Simulation summary

Task: estimate the MACE-MPA-0 (machine-learned potential) result for Al2InN4Sc (I-4, tetragonal) ((001) in-plane biaxial strain of -1%).
Answer: volume 13 Å³ per atom

Q: What does GGA-PBE give for SiTi (R-3m, rhombohedral)?
A: The volume is 15 Å³ per atom.

Q: What does GFN1-xTB (tight binding) give for As3Ga5PSb (R3m, rhombohedral)?
A: The volume is 25 Å³ per atom.

Q: What does GGA-PBEsol give for Ge2MgSc (Amm2, orthorhombic) ((001) in-plane biaxial strain of +1.6%)?
A: The volume is 19 Å³ per atom.

Q: What does GGA-PBEsol give for Na2TiO3 (C2/c) (+0.5% uniaxial strain along [001])?
A: The volume is 11 Å³ per atom.

Q: What does MACE-MPA-0 (machine-learned potential) give for B2 RuSc (under uniaxial strain of -1.2% in the [001] direction)?
A: The volume is 17 Å³ per atom.
As measured, unstrained RuSc (Pm-3m) has a volume of 16.43 Å³/atom (diffraction).

Task: estimate the PBE+D3(BJ) result for SSeV (P3m1, trigonal).
Answer: volume 18 Å³ per atom

Q: What does PET-OMat-S (machine-learned potential) give for N5Nb3TaV (Cm, monoclinic) ((001) in-plane biaxial strain of -2.4%)?
A: The volume is 10 Å³ per atom.

Task: estimate the GGA-PBE result for C15 Au2Na (at 10 GPa).
Answer: volume 19 Å³ per atom
In experiments on Au2Na (Fd-3m) at ambient pressure, the volume is 20.16 Å³/atom (diffraction).

Task: estimate the PET-OMat-S (machine-learned potential) result for AlNbO4 (P-42_1m, tetragonal).
Answer: volume 11 Å³ per atom

Q: What does AM05 give for Cl3P3Sb2V2 (Pmm2, orthorhombic)?
A: The volume is 22 Å³ per atom.

Q: What does MACE-MPA-0 (machine-learned potential) give for Al4AsP3 (I-42m, tetragonal) ((001) in-plane biaxial strain of -1%)?
A: The volume is 21 Å³ per atom.